DFT results

Within DFT (PBE), the (11-20) facet of Pb4SnS5 (lead tin sulfide) (R-3m, No. 166) (thickness t = 6.3 Å) is found to have an average nearest-neighbor distance of 2.686 Å, a film thickness t from the outermost nuclear positions of 4.258 Å and a shortest interatomic distance d_min of 2.531 Å.
Neutral Li_i in ordered CdS0.2Se0.8 (Imm2, No. 44) (vs. pure elements, 30 atoms/cell) was studied in DFT (PBE), where its E_f equals -0.52 eV.
The (100) facet of K2PdAs2 (potassium palladium arsenide) (Cmcm, No. 63) (thickness t = 6.6 Å) was studied in r2SCAN meta-GGA, where its calculated bandgap energy equals 0.80 eV.
The (100) facet of TiTaGe2Si2 (C2, No. 5) (thickness t = 4.3 Å) was studied in DFT (PBEsol), where its E_vac − EF equals 4.40 eV.
Within HSE06@PBE, neutral v_Te in ordered CdTe0.5Se0.5 (P-4m2, No. 115) (periodic cell with 32 atoms) is found to have a calculated widest DOS gap near the Fermi level EF of 1.566 eV and a calculated energy separation between the highest filled and lowest empty states of 1.566 eV.
Within PBE+rVV10L, intermetallic FeAl (Pm-3m, No. 221) is found to have a density of electronic states g(E) within roughly 0.2 eV on either side of the Fermi level of 1.122 states/eV per atom, an average electron speed at the Fermi level of 3.044 10⁵ m/s, a spin polarization near the Fermi level of -76.38 % and a highest spin magnetic moment among all atomic sites of 0.740 Bohr magnetons. In the lab, FeAl (Pm-3m) shows an ordered moment of 0 μB (for Fe).
Within MACE-MPA-0 (machine-learned potential), SnPbGe2Se4 (P4/mmm, No. 123) is found to have a compression modulus of 51 GPa.
intermetallic NiCuAl (Imm2, No. 44) was studied in DFT (PBEsol), where its density of electronic states g(E) within roughly 0.2 eV on either side of the Fermi level equals 0.483 states/eV per atom and its average electron speed at the Fermi level equals 6.132 10⁵ m/s.
The (001) facet of HfTa2Si6 (hafnium tantalum silicide) (C222, No. 21) (thickness t = 13.3 Å) was studied in r2SCAN meta-GGA, where its surface energy γ equals 2.48 J m⁻².
Neutral Al_Sb in ordered Al0.75In0.25Sb (P-43m, No. 215) (periodic cell with 32 atoms) was studied in DFT (PBE), where its average outward relaxation of the first-neighbor shell around the defect equals -0.124 Å and its displacement d_max of the most displaced host atom equals 0.246 Å.
The (11-20) facet of intermetallic FeCoNi (P3m1, No. 156) (thickness t = 6.1 Å) was studied in DFT (PBEsol), where its surface energy γ equals 2.68 J m⁻².
Within DFT (PBEsol), Ir4ZnAlB4 (iridium zinc aluminum boride) (C2/m, No. 12) is found to have a length of lattice vector a of 12.61 Å, a unit-cell edge length b of 2.907 Å and a c of 6.242 Å.